La3Fe2AlO9 in Cmmm, No. 65 | LAK | magnetization M 0.65 μB/atom
WCrO4 in Immm, No. 71, +1.5% [001]/[010] shear strain | LDA | magnetization M 0.00 μB/atom
TiTa3O8 in P2/m, No. 10 | vdW-DF2 | magnetization M 0.06 μB/atom
Li3FeNi2O6 in C2/m, No. 12 | r2SCAN | magnetization M 0.58 μB/atom
Mn2NiTeO6 in P21/c, No. 14 | r2SCAN | magnetization M 0.00 μB/atom
Ti2CoCu in P4/mmm, No. 123, (100) biaxial strain, ε = +1% | PBE | magnetization M 0.09 μB/atom
ZrVN2 in Pmmm, No. 47, +3.38% [001]/[010] shear strain | PBE | magnetization M 0.00 μB/atom
fcc Fe | AM05 (remark: not the ground state) | magnetization M 0.48 μB/atom; vs lab value: Fe (fcc, Fm-3m): saturation moment per atom 2.5 μB (film, metastable fcc, epitaxial, high-spin, lattice constant 3.65 A)
Cu2MnSnSe4 in Fmm2, No. 42 | HSE06 | magnetization M 0.62 μB/atom
Ce2SnS5 in Pbam, No. 55, (100)-plane biaxial strain: +1%, cell clamped out of plane | LDA | magnetization M 0.17 μB/atom
Bi2RuFeO6 in R3, No. 146 | PBEsol (remark: not the ground state) | magnetization M 0.39 μB/atom
Zr2FePt3 in R-3m, No. 166 | PBEsol (remark: doubtful) | magnetization M 0.30 μB/atom
CaCoZnIn3 in Cmcm, No. 63 | PBE | magnetization M 0.00 μB/atom
GeCrTe3, free-standing 2D crystal | PW91 | magnetization M 0.60 μB/atom
Mn2PtNi9 in P4/mmm, No. 123 | PBE | magnetization M 1.06 μB/atom
FeAlN2O8 in C2 | PBEsol | magnetization M 0.42 μB/atom
RuCo2Cu in C2/m, No. 12, +3.6% uniaxial deformation along [010] | LDA (remark: not the ground state) | magnetization M 0.45 μB/atom
Li4Mn3In3O12 in F222, No. 22 | PBE+U | magnetization M 0.46 μB/atom
Fe3CoNi3 in Imm2, No. 44 | LDA | magnetization M 1.52 μB/atom
Mn6GaSn in P-6m2, No. 187, +0.8% uniaxial deformation along [0001] | PBEsol | magnetization M 1.07 μB/atom
Hf2CrN3 in C2/m, C2/m order | r2SCAN | magnetization M 0.30 μB/atom
MgMnSSe in R3m, No. 160 | r2SCAN (remark: not the ground state) | magnetization M 1.25 μB/atom
BaCrSb2 in I4/mmm, No. 139, -1.6% uniaxial deformation along [001] | PBEsol | magnetization M 0.00 μB/atom
BaNbMnAs2 in I-4m2, No. 119 | PBE | magnetization M 0.43 μB/atom
cubic perovskite BaRuO3 in Pm-3m, No. 221 | PBE | magnetization M 0.43 μB/atom; vs lab value: saturation moment per atom 0.16 μB (3C cubic perovskite)
GaFeO3 in R-3, No. 148 | PBEsol | magnetization M 0.00 μB/atom; vs lab value: GaFeO3 (orthorhombic Pc2_1n, Pna21): saturation moment per atom 0.09 μB (ceramic, 5 K, vibrating sample magnetometry)
Gd3Co6Ge2 in Im-3m, No. 229 | PBE+U | magnetization M 1.60 μB/atom
Co3Pt2Mn in P4/mmm, No. 123 | PBEsol | magnetization M 1.13 μB/atom
CuCrO2 in C2/m, No. 12, under 20 GPa | RPBE | magnetization M 0.00 μB/atom
Cs2KMnF6 in I4/mmm, No. 139 | PBE+U | magnetization M 0.40 μB/atom
CrGa4 in Immm, No. 71, lattice parameters set to MoGa4 values | WC | magnetization M 0.58 μB/atom
CrMoCN in R3m, No. 160 | PBE | magnetization M 0.31 μB/atom